DFT results

formula & symmetry & case & theory & remark & result & measured \\
\hline
K2PbO3 & Cmc21 & - & optPBE-vdW & - & volume 19.2 Å³ per atom & K2PbO3 (P63/mcm): volume 15.87 Å³/atom (diffraction) \\
PdCoY2C & P4/mmm & - & optB88-vdW & - & density of states within about 0.2 eV of the Fermi level 0.489 states/eV per atom & - \\
ordered Si0.5Sn0.5 & P-4m2 & - & r2SCAN meta-GGA & - & density of states within about 0.2 eV of the Fermi level 0.031 states/eV per atom & - \\
orthorhombic NiGe & Pnma & +1% uniaxial strain along [001] & GGA-PBEsol & - & calculated band gap 0.00 eV & - \\
CdAlAsSe & R3m & - & HSE06 hybrid DFT & doubtful: it includes the strain energy of another functional's geometry & energy of formation -0.68 eV per atom & - \\
Al2PtCo & Pmc21 & - & GGA-PBEsol & - & bulk modulus 166 GPa & - \\
Cd4BeS2Se3 & R3m & - & r2SCAN meta-GGA & - & mean electron mass 0.14 electron masses & - \\
lithium indium disulfide (LiInS2) & P3m1 & - & AM05 & - & energy of formation -0.90 eV per atom & - \\
Cu2AgBr4 & I-4 & - & PET-OMat-S (machine-learned potential) & without LO-TO splitting & top optical phonon 174 cm⁻¹ & - \\
palmierite-type Ba3Nb2O8 & R-3m & -2% biaxial strain in the (10-10) plane & r2SCAN meta-GGA & - & lowest optical phonon at the zone centre (negative if imaginary) -52.32 cm⁻¹; mean electronic relative permittivity 3.595; long-wavelength refractive index (mean over directions) 1.896 & - \\
ordered Si0.5Ge0.5 & R-3m & - & GGA-PBEsol & - & volume 21.3 Å³ per atom & - \\
MgMoAu2 & P4/mmm & on the lattice of MgMoIr2 & v2-sregTM & - & density of states within about 0.2 eV of the Fermi level 0.420 states/eV per atom; mean Fermi velocity 5.754 10⁵ m/s & - \\
MgV2Br6 & C2/m & - & r2SCAN meta-GGA & not the ground state & net moment 0.67 μB per atom & - \\
titanium(II) selenide (TiSe) & P-6m2 & - & r²SCAN+rVV10 & - & volume 17.0 Å³ per atom & TiSe (P63/mmc): volume 17.06 Å³/atom (diffraction) \\
Cu2HgSiSTe2Se & Cm & +2.4% shear strain between [001] and [010] & r2SCAN meta-GGA & - & calculated band gap 0.30 eV & - \\
ordered MgS0.6Se0.4 & I-4m2 & - & GGA-PBEsol & - & shear modulus (Hill average) 16.66 GPa; Young's modulus (Hill average) 45.27 GPa; elastic constant C11 82.08 GPa; elastic constant C12 31.52 GPa; elastic constant C13 47.47 GPa & - \\
CuAgC2 & C2/m & - & GGA-PBEsol & - & volume 11.3 Å³ per atom & - \\
MoTiS2Te2 & P3m1 & - & rVV10 & - & density of states within about 0.2 eV of the Fermi level 0.410 states/eV per atom; shear modulus (Hill average) 19.33 GPa; Young's modulus (Hill average) 50.32 GPa; elastic constant C11 115.8 GPa; elastic constant C12 40.87 GPa; elastic constant C13 16.54 GPa & - \\
TlNaS5 & Cm & - & HLE16 & - & mean electronic relative permittivity 3.884; long-wavelength refractive index (mean over directions) 1.971 & - \\
Sc5Al2N7 & R-3m & +1% biaxial strain in the (0001) plane & HISS & - & calculated smallest direct gap 3.177 eV & - \\
In4P3Sb & P3m1 & - & HSE06 hybrid DFT & - & energy of formation -0.26 eV per atom & - \\
ordered CdS0.4Se0.6 & R3m & under biaxial strain of +1% in the (0001) plane & r²SCANh & - & calculated band gap 1.60 eV & - \\
AgSb3 & R-3m & - & GGA-PBEsol & - & energy of formation 0.08 eV per atom & - \\
Bi2ZnK2Cs2 & R-3m & - & DD-r²SCANH & - & calculated smallest direct gap 1.700 eV & - \\
ordered Mg0.5Hg0.5S & R-3m & under biaxial strain of +1% in the (0001) plane & SCAN+rVV10 & - & energy relative to the unstrained cell 0.944 meV/atom; mean in-plane stress, positive in tension 0.759 GPa & - \\
α-PtTi & - & uniaxial strain ε = +1.5% along [001] & PET-OMat-S (machine-learned potential) & without LO-TO splitting & top optical phonon 238 cm⁻¹ & - \\
BiSF & P3m1 & - & PBEsol+D3(BJ) & doubtful: it relaxed to a cell whose proportions differ from the given one's by over 8%; without LO-TO splitting & top optical phonon 309 cm⁻¹ & - \\
Sn2Pr2O5S2 & I4/mmm & - & HSE06 hybrid DFT & doubtful & calculated band gap 1.58 eV & - \\
InAl2NP2 & I-4m2 & - & GGA-PBEsol & without LO-TO splitting & top optical phonon 483 cm⁻¹ & - \\
YPd2Ga & Fm-3m & - & GGA-PBEsol & - & resistivity times mean free path, ρλ (mean over directions) 10.20 10⁻¹⁶ Ω m² & - \\
MoNbW8 & P-1 & - & HSEsol+SOC & - & volume 15.7 Å³ per atom & - \\
SrCaAl4O8 & F-43m & - & HSE06+BSE & - & refractive index at 589 nm with excitons 1.825 & - \\